## Ir2Si(013) slab (#62)
DFT-LDA results
work function Φ: 5.47 eV

## dinickel trioxide (Ni2O3) (#167)
r2SCAN+U results
V/N: 9.1 Å3/atom

## Hf3Ir5B2 (P4/mbm)
GGA-PBEsol results
ρ_calc: 17.75 g cm⁻³
energy relative to competing phases: 87 meV atom⁻¹
N(EF): 0.31 per eV per atom

## Nb4Sr5O15 (#165)
DD-r2SCANH with spin-orbit coupling results
DD-r²SCANH direct–fundamental gap difference Eg,dir − Eg: 0.02 eV

## thorium diarsenide (ThAs2) (#62)
r²SCAN results
magnetization M: 0.00 Bohr magnetons per atom

## GdNiGa3Ge (I4/mmm)
r²SCAN results
ρ_calc: 7.99 g cm⁻³
energy relative to competing phases: 140 meV atom⁻¹
cohesive energy per atom: 3.93 eV atom⁻¹
N(EF): 0.40 per eV per atom

## AlTa(111) slab (#65), sites: 2
RPA, on RPBE's structures results
ΔE_ads of CO at the RPA level: -1.31 eV

## Mg32MnPt16Sn15 (Fmm2)
GGA-PBEsol results
E_form: -0.55 eV atom⁻¹

## ordered MgTe0.8S0.2 (#82)
r2SCAN+rVV10 results
ρ_calc: 3.57 g cm⁻³
cohesive energy per atom: 3.35 eV atom⁻¹

## Ga2SiSe(010) slab (#33)
r²SCAN results
γ_surf: 0.63 J/m^2

## Zn15Mg8CaS24 (#1)
r²SCAN results
ρ_calc: 3.27 g cm⁻³
energy relative to competing phases: 40 meV atom⁻¹
cohesive energy per atom: 3.50 eV atom⁻¹

## CrNa2F4 (#14)
r2SCANh results
remark: the magnetic order is undecided
magnetization M: 0.57 Bohr magnetons per atom

## MgAl2SiN4 (Pmn21), (010) surface
DD-RSH-CAM, as a correction to r2SCAN+rVV10 results
DD-RSH-CAM ionization potential: 7.03 eV
DD-RSH-CAM electron affinity: 0.43 eV

## BiAlSe3 (Ama2)
r2SCAN+D4 results
ρ_calc: 5.34 g cm⁻³
energy relative to competing phases: 25 meV atom⁻¹

## AlCd2AgTe4 (#121)
DD-RSH-CAM with spin-orbit coupling results
computed E_gap: 1.98 eV

## Hg2Mg7(11-20) slab (#164)
RPBE results
remark: on (11−20), O next to Mg, H to Hg and Mg
final-state energy EFS for H2O dissociation (adjacent fragments, RPBE): -0.89 eV

## C2O3F2 (#19)
r2SCAN+rVV10 results
V/N: 12.2 Å3/atom
measured: volume = 13.26 Å³/atom (diffraction)

## KCrF3 (C2/m)
r2SCAN+U results
shear modulus G: 20 GPa
E-modulus: 53 GPa

## TiHf3N(11-1) slab (#12)
r²SCAN results
remark: on (11−1), O next to Hf, H to Hf and Ti
r²SCAN co-adsorption energy of adjacent H2O fragments: -3.91 eV

## Pt5Ca(20-21) slab (#191)
r²SCAN results
γ_surf: 1.62 J/m^2

## W5Ta4 (#139)
r²SCAN results
magnetization M: 0.00 Bohr magnetons per atom

## HfTaC2 (R-3m), element: C, hole: whole
r2SCAN, with a whole hole results
position of the first maximum in the first derivative of the full-core-hole C K-edge XAS spectrum: 282.6 eV
energy of the first absorption maximum at the carbon K edge in the full-core-hole (FCH) approximation: 284.9 eV
X-ray absorption cross section at the first maximum of the carbon K edge in the full-core-hole approximation: 1.615 Mb
position of the most intense feature in the carbon K-edge spectrum calculated with a full 1s hole: 292.4 eV

## CdSrO2(10-14) slab (#166)
r2SCAN+rVV10 results
IP: 4.25 eV

## AcTe(100) slab (#225)
r2SCAN+rVV10 results
work function Φ: 2.60 eV